First-principles data

## Ti3SnO8 (P2)
r2SCAN results
ΔEf: -2.95 eV per atom

## PbMgO3 (R-3)
r2SCAN results
modulus of rigidity (G): 66 GPa
Young modulus: 171 GPa

## PbBiO(AsO4) (C2/m)
r2SCAN results
ΔEf: -1.42 eV per atom

## TiTe3 (P21/m), (10-2) surface
rev-vdW-DF2 results
workfunction: 4.85 eV

## Cs2(OH)Cl (P21/m)
r2SCAN+rVV10 results
computed band gap: 4.68 eV

## PrIrSn2 (Immm)
r2SCAN results
volume per atom: 24.1 Å³ per atom

## Fe15Ge8O36 (P-1)
r2SCAN+U results
maximum magnetic moment on an individual atom: 3.99 μB
saturation magnetic polarisation Js: 0.00 T
FM stabilisation energy against the most favourable competing order: -53 meV per magnetic atom

## Mn4Si7 (P-4c2), Si interstitial
r2SCAN results
remark: may include the filling of a band, with the framework broken
binding energy (BE) of one additional Si atom: -3.67 eV

## AgCd2AlS4 (I-42m), (110) surface
r2SCAN results
surface energy per unit area: 0.52 J m⁻²

## β-Pb3V2O8
HSE06 results
computed min. direct gap: 4.17 eV
computed band gap with SOC: 3.99 eV

## Nb5Ga4 (P63/mcm)
LDA results
modulus of rigidity (G): 99 GPa
Young modulus: 252 GPa

## Co3ZnN (Pm-3m)
r2SCAN results
mass per unit volume: 8.27 g/cc
energy above the lowest-energy combination of other phases: -24 meV per atom
cohesive energy (E_coh): 4.14 eV per atom
N(EF): 0.50 per eV per atom

## Ca7Zr8Ge(BO3)16 (R3)
r2SCAN results
ΔEf: -3.09 eV per atom

## Sc4NiIr3 (I4/mmm), (100) surface
r2SCAN results
surface energy per unit area: 1.85 J m⁻²

## half-Heusler HoNiBi
r2SCAN results
modulus of rigidity (G): 57 GPa
Young modulus: 142 GPa

## C54 TiSi2(111) slab (Fddd)
BEEF-vdW, on RPBE's structures results
O adsorption energy (BEEF-vdW): -1.06 eV

## Ti3NiZn2(20-21) slab (P-3m1)
r2SCAN+rVV10 results
workfunction: 3.83 eV

## Zn2SiO4 phase IV, Cu at an interstitial site
the study of a defect (r2SCAN, against HSE06's band edges) results
defect formation energy (DFE) with EF at the center of the band gap, under defect-favoring growth conditions: 1.10 eV
interstitial formation energy at mid-gap (elemental reference): 1.10 eV

## SrIr2Si2 (I4/mmm)
r2SCAN results
net magnetic moment μ: 0.00 μB per atom

## I3Br (P-1)
HSE06 results
computed band gap: 2.14 eV

## Ag3BiTe4 (C2/m)
r2SCAN+rVV10 results
equilibrium crystal shape (ECS) elongation: 1.03
degree of flatness of the equilibrium particle shape: 1.07
area fraction of the dominant facet family in the Wulff shape: 35 %
mean specific surface energy of the Wulff polyhedron: 0.464 J m⁻²
ΔEf (5 nm particle): 0.013 eV per atom
sphericity Ψ of the equilibrium particle shape: 0.94

## BaHI (P4/nmm), gap: HSE06, wavelength: 589, thickness: 500
r2SCAN with independent particles and HSE06's gap, at 589 nm results
n at 589 nm (for ħω < direct Eg): 2.10
birefringence at 589 nm (if below the direct band gap): 0.001

## Ca3Ti2O7 (Cmc21), (100) surface
r2SCAN results
surface energy per unit area: 0.92 J m⁻²

## ZrNi2Si2 (I4/mmm), interstitial Se
r2SCAN results
relaxation volume of one Se interstitial: 26.2 Å³
net spin moment change of the simulation cell after inserting one selenium atom: 0.00 μB

## TaTe2 (P-6m2)
rev-vdW-DF2 results
volume per atom: 26.6 Å³ per atom
lab value: TaTe2 (C2/m): volume = 26.32 Å³/atom (diffraction)

## CsGdMo2O8 (Pccm)
r2SCAN results
mass per unit volume: 5.13 g/cc
energy above the lowest-energy combination of other phases: -41 meV per atom
cohesive energy (E_coh): 5.85 eV per atom

## HfMn6Ge6 (P6/mmm)
r2SCAN results
volume per atom: 14.1 Å³ per atom

## Na3ScF6 (R3)
r2SCAN results
self-trapping energy EST of a hole: 2.01 eV
position of the hole polaron level relative to the valence band edge: 4.91 eV
hole polaron hopping barrier: 0.355 eV

## Sc3In2Te6 (C2/m), N at an interstitial site
r2SCAN+rVV10 results
binding energy (BE) of one additional N atom: -0.39 eV
relaxation volume of one N interstitial: -5.4 Å³
net spin moment change of the simulation cell after inserting one nitrogen atom: 0.00 μB

## BiInTa2O8 (P-1)
r2SCAN results
volume per atom: 12.8 Å³ per atom

## MgPd2In3 (Fd-3m)
r2SCAN results
computed band gap: 0.00 eV

## Ru3Ir(0001) slab (P63/mmc)
r2SCAN results
surface energy per unit area: 2.83 J m⁻²